Comparing methods with experiment: formation energy

rock-salt TiN (Fm-3m)
- calculated, the RPA on formation and cohesion (on PBE's orbitals): -1.74 eV/atom
- calculated, r2SCAN+rVV10: -2.034 eV/atom
- calculated, DFT-LDA: -2.191 eV/atom
- calculated, r2SCAN meta-GGA: -1.951 eV/atom
- calculated, rSCAN: -1.999 eV/atom
- calculated, GGA-PBEsol: -1.955 eV/atom
- calculated, HSE06 hybrid DFT: -1.833 eV/atom
- calculated, MS-B86bl: -1.641 eV/atom
- measured: -338 kJ/mol, or -1.75 eV/atom (formation enthalpy, rock-salt (B1), 293 K)
- measured: -80 kcal/mol, or -1.73 eV/atom (formation enthalpy, 298 K)

K2MoO4 (C2/m)
- calculated, GGA-PBE: -2.14 eV/atom
- calculated, r2SCAN meta-GGA: -2.282 eV/atom
- calculated, r2SCAN+rVV10: -2.303 eV/atom
- calculated, HSE06 hybrid DFT: -2.115 eV/atom
- measured: -1497.9 kJ/mol, or -2.2178 eV/atom (formation enthalpy)

AgCN (R3m)
- calculated, r2SCAN meta-GGA: 0.469 eV/atom
- calculated, HSE06+D3: 0.564 eV/atom
- calculated, r2SCAN+D4: 0.476 eV/atom
- calculated, r2SCAN+rVV10: 0.491 eV/atom
- measured: 146 kJ/mol, or 0.5044 eV/atom (formation enthalpy, 298 K, tabulated standard enthalpy)
- measured: 33.8 kcal/mol, or 0.489 eV/atom (formation enthalpy, 298 K)

antifluorite Mg2Pb
- calculated, HSE06 hybrid DFT: -0.149 eV/atom
- calculated, GGA-PBE: -0.063 eV/atom
- calculated, PBE0: -0.166 eV/atom
- calculated, GGA-PBEsol: -0.106 eV/atom
- calculated, DFT-LDA: -0.129 eV/atom
- calculated, OFR2: -0.12 eV/atom
- calculated, PET-MAD (a learned potential that was trained on r2SCAN), at its own relaxed structure and not DFT's: -0.171 eV/atom
- calculated, r2SCAN meta-GGA: -0.173 eV/atom
- measured: -52.72 kJ/mol, or -0.1821 eV/atom (formation enthalpy, antifluorite, 300 K)